With vdW-DF-cx, we obtain for Hf2S6Zr (R-3) ((0001)-plane biaxial strain: -1%) (remark: without LO-TO splitting) a top optical phonon of 334 cm-1.
With HSE06@PBE, we obtain for Pb2HfZrO6 (Amm2) (at 12 GPa) a calculated band gap of 3.62 eV.
With GGA-PBEsol, we obtain for Fe2PSe5 (Imma) a volume of 22.0 Å³/atom.
Calculations on GaN (gallium mononitride) ((0001)-plane biaxial strain: +2%) with r²SCAN yield a volume of 11.7 Å³/atom. In experiments on unstrained GaN (P63mc), the volume is 11.52 Å³/atom (diffraction).
Calculations on YFeTe3 (Pm-3m) with GGA-PBE (remark: doubtful) yield a net moment of 0.53 μB/atom.
With PET-MAD-S 1.6 (machine-learned potential), we obtain for Sr2NCl (R-3m) (-3% biaxial strain in the (0001) plane) (remark: without LO-TO splitting) a top optical phonon of 415 cm-1.
With LAK, we obtain for ScInN2 (R-3m) (+2% biaxial strain in the (0001) plane) a volume of 12.7 Å³/atom.
Calculations on Ge2PbSi (R3m) ((11-20)-plane biaxial strain: -3%) with GGA-PBE yield a lattice constant c of 20.48 Å, a density of 6.032 g/cm³, a mean distance to the nearest neighbour of 2.475 Å, a shortest distance from Si to its first shell of neighbours of 2.383 Å, a longest distance from Si to its first shell of neighbours of 2.538 Å and a strain normal to the (11-20) plane of 2.231 %.